Calculated properties

beta-ZrSi (space group Cmcm)
functional: HISS
V/N: 17 Å³ per atom
observed: volume = 17.49 Å³/atom (diffraction)

zirconium copper arsenide Zr$_2$CuAs$_4$ (space group No. 115), (001)-plane biaxial strain: +0.75%
functional: DFT-LDA
V/N: 18 Å³ per atom

Cd6ZrO8 (space group Fm-3m)
functional: vdW-DF2
Voigt–Reuss–Hill shear modulus: 35.69 GPa
VRH-averaged elastic modulus E: 95.48 GPa
single-crystal elastic constant C11: 136.6 GPa
single-crystal elastic constant C12: 78.83 GPa
single-crystal elastic constant C44: 41.11 GPa
ν$_{VRH}$: 0.338

Hf3Rh2Pt (space group P4/mmm)
functional: SOGGA11
formation energy from the elements: -1.0 eV/atom

TiSn (space group P63/mmc)
functional: r²SCAN
density of states N(E) averaged over approximately E$_F$ ± 0.2 eV: 0.506 states/eV per atom
Fermi velocity averaged over the Fermi surface: 3.295 10⁵ m/s

HfRh$_2$Cu intermetallic (space group No. 225)
functional: optB86b-vdW
formation energy from the elements: -0.6 eV/atom

CdZn3SeTe3 (space group Pmm2)
functional: GGA-PBEsol
lowest zone-center optical phonon frequency (negative if imaginary): 43.52 1/cm

hexagonal close-packed argon, pressurized to 4 GPa
functional: PBEsol+D3(BJ)
V/N: 25 Å³ per atom

Li$_3$NbSe$_3$Te (space group No. 160)
functional: r²SCAN
ρ$_{calc}$: 3.102 g/cc
average nearest-neighbor distance: 2.502 angstrom
cell length a: 9.173 angstrom
c-axis length: 10.54 angstrom
mean bond length between the Li site and its 6 nearest neighbours: 2.841 angstrom

magnesium zinc mercury oxide MgZnHgO$_3$ (space group No. 10), under uniaxial strain of +2% in the [001] direction, other dimensions fixed
functional: GGA-PBEsol
remark: without LO-TO splitting
highest-frequency Γ mode without LO–TO splitting: 647 1/cm

Mg$_3$ZrCu$_4$ intermetallic (space group No. 229)
functional: r²SCAN
V/N: 16 Å³ per atom

bromellite (beryllium monoxide), [1-100], [11-20] shear strain component = +2.25%
functional: HSE
calculated direct gap E$_g$,dir: 9.550 eV
observed: unstrained BeO (wurtzite, P63mc): band gap = 10.6 eV